Comparing methods with experiment: volume

fluorite-type TmH2: calculated: r2SCAN 10.78 Å³/atom; PBEsol 10.59 Å³/atom | lab: 10.99 Å³/atom (diffraction)
black dioptase (CuSiO3) (R-3): calculated: r2SCAN 15.56 Å³/atom; r2SCAN+U 15.61 Å³/atom; r2SCAN+U+rVV10 15.49 Å³/atom | lab: 15.50 Å³/atom (diffraction)
Pt3Ge2 (Pnma): calculated: r2SCAN 16.11 Å³/atom; LDA 15.57 Å³/atom | lab: 15.83 Å³/atom (diffraction)
tetragonal Zn2TiO4: calculated: PBEsol 10.76 Å³/atom; r2SCAN 10.77 Å³/atom; B3LYP 11.1 Å³/atom; SevenNet-l3i5 (machine-learned potential) 11.22 Å³/atom; HSE06 10.82 Å³/atom | lab: 10.81 Å³/atom (diffraction)
wollastonite-1A (CaSiO3): calculated: HSE06 13.33 Å³/atom; r2SCANh 13.18 Å³/atom; r2SCAN 13.24 Å³/atom | lab: 13.36 Å³/atom (diffraction); 13.23 Å³/atom (diffraction); 13.26 Å³/atom (diffraction); 12.18 Å³/atom (diffraction)
C10H4F2 (P21/c): calculated: r2SCAN+rVV10 10.74 Å³/atom | lab: 11.49 Å³/atom (180 K, diffraction)
LiErO2 (I41/amd): calculated: PBE 12.61 Å³/atom; r2SCAN 12.25 Å³/atom; HSE06 12.32 Å³/atom; SevenNet-l3i5+D3(BJ) (machine-learned potential) 12.2 Å³/atom | lab: 12.53 Å³/atom (diffraction)
Mg2Ga (P-62c): calculated: PBE 20.28 Å³/atom; r2SCAN 19.69 Å³/atom; OFR2 19.25 Å³/atom; SevenNet-0 (machine-learned potential) 20.6 Å³/atom; PBEsol 19.67 Å³/atom | lab: 20.15 Å³/atom (diffraction)
MnFe2O4 (Fd-3m): calculated: rigid-ion Morse (force field) 10.79 Å³/atom; MACE-MPA-0 (machine-learned potential) 11.81 Å³/atom; PBEsol 9.611 Å³/atom; SevenNet-l3i5 (machine-learned potential) 11.64 Å³/atom | lab: 10.96 Å³/atom (diffraction)
Tm6ReO12 (R-3): calculated: r2SCAN 12.78 Å³/atom | lab: 13.15 Å³/atom (diffraction)
Rb4OBr2 (I4/mmm): calculated: r2SCAN 36.63 Å³/atom; HSE06 37.3 Å³/atom; LDA 33.19 Å³/atom; PBEsol 35.59 Å³/atom; optPBE-vdW 37.22 Å³/atom | lab: 36.52 Å³/atom (diffraction)
C6H4Br2O2S (Cc): calculated: r2SCAN+rVV10 13.31 Å³/atom | lab: 13.72 Å³/atom (100 K, diffraction); 13.84 Å³/atom (173 K, diffraction)